[DFT (PBEsol)] rutile TiO2 (P42/mnm), (001) in-plane biaxial strain of -1.5%: lattice parameter a = 4.522 Å, c = 2.970 Å, mass density = 4.367 g/cm³, average nearest-neighbor distance = 1.943 Å, shortest Ti nearest-neighbour distance = 1.943 Å, maximum distance from Ti to its first-shell neighbors = 1.944 Å [experimental value: unstrained TiO2 (rutile, P42/mnm): a = 4.592, c = 2.957 Å, density = 4.23 g/cm³]
[DFT (PBE)] HfTi3Si4 (Pmmm), (010) in-plane biaxial strain of +3%: lattice parameter a = 3.808 Å, cell parameter along the b axis = 4.155 Å, c = 7.873 Å, mass density = 5.792 g/cm³, average nearest-neighbor distance = 2.719 Å, shortest Ti nearest-neighbour distance = 2.695 Å
[DFT (PBEsol)] Ru2NiCu (R-3m): lattice parameter a = 2.599 Å, c = 25.26 Å, mass density = 10.93 g/cm³, average nearest-neighbor distance = 2.554 Å
[DFT (PBE)] Ge2Bi2STe4 (Cm): lattice parameter a = 13.47 Å, cell parameter along the b axis = 6.176 Å, c = 9.694 Å, mass density = 6.317 g/cm³, average nearest-neighbor distance = 2.791 Å, conventional unit cell angle β = 133.9 degrees
[DFT (PBE)] Zn2As3I (C2/c), +0.75% [010] uniaxial strain: lattice parameter a = 8.063 Å, cell parameter along the b axis = 9.441 Å, c = 7.799 Å, mass density = 5.480 g/cm³, average nearest-neighbor distance = 2.536 Å, shortest As nearest-neighbour distance = 2.457 Å
[DFT (PBE)] DyFe8NiSi2 (I41/amd): lattice parameter a = 9.949 Å, c = 6.187 Å
[DFT (PBEsol)] HgZnS2 (P3m1), +2% biaxial strain in the (11-20) plane: lattice parameter a = 3.988 Å, c = 6.710 Å, mass density = 6.055 g/cm³, average nearest-neighbor distance = 2.395 Å, shortest Zn nearest-neighbour distance = 2.332 Å, maximum distance from Zn to its first-shell neighbors = 2.414 Å
[r2SCAN meta-GGA] HfSn3O8 (Cmmm), at 1.5 gigapascals: lattice parameter a = 7.225 Å, cell parameter along the b axis = 10.12 Å, c = 3.542 Å, mass density = 8.500 g/cm³, average nearest-neighbor distance = 2.179 Å
[rev-vdW-DF2] 1T-FeCl2 (P-3m1), (0001) in-plane biaxial strain of -2%: lattice parameter a = 3.403 Å, c = 5.903 Å, mass density = 3.555 g/cm³, average nearest-neighbor distance = 2.435 Å, shortest Cl nearest-neighbour distance = 2.435 Å, maximum distance from Cl to its first-shell neighbors = 2.435 Å [experimental value: unstrained FeCl2 (lawrencite, R-3m): density = 3.16 g/cm³ (specific gravity)]
[DFT (PBEsol)] CuAsSe2 (P-4m2): lattice parameter a = 4.395 Å, c = 4.623 Å, mass density = 5.513 g/cm³, average nearest-neighbor distance = 2.459 Å
[DFT (PBEsol)] LuVHg (Fmm2): lattice parameter a = 4.967 Å, cell parameter along the b axis = 4.978 Å, c = 9.828 Å, mass density = 11.66 g/cm³, average nearest-neighbor distance = 2.924 Å, shortest Lu nearest-neighbour distance = 2.978 Å
[DFT (PBEsol)] Fe2SbTe (P-6m2), +0.8% [0001] uniaxial strain: lattice parameter a = 3.958 Å, c = 4.976 Å, mass density = 8.881 g/cm³, average nearest-neighbor distance = 2.542 Å, shortest Sb nearest-neighbour distance = 2.603 Å, maximum distance from Sb to its first-shell neighbors = 2.603 Å
[PBE+U] AgCuVO4 (Pnma): lattice parameter a = 9.358 Å, cell parameter along the b axis = 6.887 Å, c = 5.463 Å [experimental value: a = 9.255, b = 6.778, c = 5.401 Å (orthorhombic, 300 K, Pnma setting, single crystal X-ray diffraction, on the paper's own axes)]
[DFT (PBEsol)] SnGe7 (Pmm2): lattice parameter a = 4.087 Å, cell parameter along the b axis = 8.195 Å, c = 5.789 Å, mass density = 5.371 g/cm³, average nearest-neighbor distance = 2.480 Å
[rev-vdW-DF2] SnGe3S2Se2 (Pm), (001) in-plane biaxial strain of -0.8%: lattice parameter a = 4.414 Å, cell parameter along the b axis = 3.817 Å, c = 10.96 Å, mass density = 5.026 g/cm³, average nearest-neighbor distance = 2.533 Å, shortest Sn nearest-neighbour distance = 2.671 Å
[PBE+D3(BJ)] In3GaSe4 (P3m1), -2% biaxial strain in the (0001) plane: lattice parameter a = 3.887 Å, c = 16.78 Å, mass density = 5.522 g/cm³, average nearest-neighbor distance = 2.600 Å, shortest Ga nearest-neighbour distance = 2.514 Å, maximum distance from Ga to its first-shell neighbors = 2.622 Å
[DFT (PBE)] KScSn2O6 (Pmm2), (010) in-plane biaxial strain of -1.5%: lattice parameter a = 3.399 Å, cell parameter along the b axis = 7.888 Å, c = 5.134 Å, mass density = 5.037 g/cm³, average nearest-neighbor distance = 2.088 Å, shortest Sn nearest-neighbour distance = 1.980 Å
[DFT (PBE)] SiSn (P2/c): lattice parameter a = 3.108 Å, cell parameter along the b axis = 7.911 Å, c = 3.884 Å, mass density = 5.520 g/cm³, average nearest-neighbor distance = 2.608 Å, conventional unit cell angle β = 112.3 degrees
[DFT (PBE)] PbHfO2S (P4/mmm), at 3 gigapascals: lattice parameter a = 4.104 Å, c = 5.127 Å, mass density = 8.649 g/cm³, average nearest-neighbor distance = 2.324 Å, shortest S nearest-neighbour distance = 2.564 Å, maximum distance from S to its first-shell neighbors = 2.902 Å
[DFT (PBE)] InGaPSb (Pm), +0.75% biaxial strain in the (001) plane: lattice parameter a = 7.141 Å, cell parameter along the b axis = 4.302 Å, c = 7.403 Å, mass density = 4.925 g/cm³, average nearest-neighbor distance = 2.544 Å, shortest Ga nearest-neighbour distance = 2.419 Å
[rev-vdW-DF2] Ge8SSe7 (Cm), -1.5% [010] uniaxial strain: lattice parameter a = 8.934 Å, cell parameter along the b axis = 7.609 Å, c = 10.95 Å, mass density = 5.201 g/cm³, average nearest-neighbor distance = 2.556 Å, shortest Se nearest-neighbour distance = 2.583 Å
[rev-vdW-DF2] PdReTe4 (P-3m1), at 6 GPa: lattice parameter a = 3.872 Å, c = 10.71 Å, mass density = 9.585 g/cm³, average nearest-neighbor distance = 2.667 Å, shortest Te nearest-neighbour distance = 2.651 Å, maximum distance from Te to its first-shell neighbors = 2.682 Å
[DFT (PBE)] TmFe4B (P6/mmm): lattice parameter a = 5.023 Å, c = 7.016 Å [experimental value: a = 5.023 Å (CeCo4B type, 298 K)]
[DFT (PBE)] W7Mo (C2/m), +1% biaxial strain in the (001) plane: lattice parameter a = 5.567 Å, cell parameter along the b axis = 18.20 Å, c = 2.739 Å, mass density = 17.59 g/cm³, average nearest-neighbor distance = 2.739 Å, shortest Mo nearest-neighbour distance = 2.739 Å